PBEsol gives W2RuFe3 in Ama2 (+0.5% biaxial strain in the (010) plane) a volume of 13 Å³/atom. MACE-MPA-0+D3(BJ) (machine-learned potential) gives HfZnLa2O6 in Fm-3m a volume of 13 Å³/atom. PBE gives α-PbO2-type SnO2 in Pbcn a volume of 13 Å³/atom. When SnO2 (P42/mnm) is measured, the volume is 11.92 Å³/atom (diffraction). LDA gives K2SnCl6 in Fm-3m a volume of 25 Å³/atom. As measured, K2SnCl6 (Fm-3m) has a volume of 27.45 Å³/atom (diffraction).